When MnGeO3 (space group Pbca) is calculated with r²SCAN0, the Debye temp. is 462 K. Measurements on MnGeO3 (Pbca) find a Debye temperature of 230 K (orthopyroxene (enstatite type), calorimetric, from heat capacity between 15.6 and 29 K).
When alpha-Al2O3 (space group R-3c) is calculated with HSEsol, the Debye temp. is 1050 K. In experiments on it, the Debye temperature is 990 K (sapphire, 298 K).
We ran B3LYP on wurtzite BeO (space group P63mc) and found that its Debye temp. is 1292 K. Measurements on it find a Debye temperature of 1173 K (approximate).
We ran HSE06+D3 on perovskite CrSmO3 and found that its Debye temp. is 565 K.
When beta-SiC is calculated with r²SCANh, the Debye temp. is 1203 K. As measured, it has a Debye temperature of 1200 K (3C).
When α-La2S3 is calculated with HSE06+D3, the Debye temp. is 327 K. Experiment gives it a Debye temperature of 317 K (α).
We ran HSE06 on full-Heusler Ni2HfSn (space group Fm-3m) and found that its Debye temp. is 318 K. In the lab, Ni2HfSn (Fm-3m) shows a Debye temperature of 280 K (calorimetric, low-temperature specific heat).
When chalcopyrite InCuSe2 (space group I-42d) is calculated with HSE06+D3, the Debye temp. is 232 K. Experimentally, InCuSe2 (I-42d) has a Debye temperature of 218 K (chalcopyrite).
When TaKO3 (space group Pm-3m) is calculated with B3LYP, the Debye temp. is 613 K. In the lab, it shows a Debye temperature of 594 K (cubic perovskite, from elastic constants, low-temperature limit).
When Al20V2La (space group Fd-3m) is calculated with HSE06, the Debye temp. is 560 K. When it is measured, the Debye temperature is 525 K (CeCr2Al20-type cubic, ceramic, calorimetric, heat capacity).
We ran r²SCANh on chalcopyrite InCuS2 and found that its Debye temp. is 291 K. Experimentally, it has a Debye temperature of 264 K (bulk).
When pyrite-type NiSe2 is calculated with HSE06, the Debye temp. is 359 K. Experiment gives it a Debye temperature of 297 K (calorimetric, low-temperature limit).
When marcasite-type RuSb2 is calculated with PBE0, the Debye temp. is 389 K. Measurements on it find a Debye temperature of 359 K (single crystal, calorimetric, specific heat).
We ran HSE06 on MoLi2O4 (space group R-3) and found that its Debye temp. is 356 K.
When half-Heusler MnNiSb (space group F-43m) is calculated with B3LYP, the Debye temp. is 311 K. In experiments on it, the Debye temperature is 312 K (bulk, from wave vector dependent scattering, inelastic neutron scattering).
We ran HSEsol on MnGa4 (space group Im-3m) and found that its Debye temp. is 394 K. Experiment gives MnGa4 (Im-3m) a Debye temperature of 389 K (cubic PtHg4 type, calorimetric, relaxation calorimetry).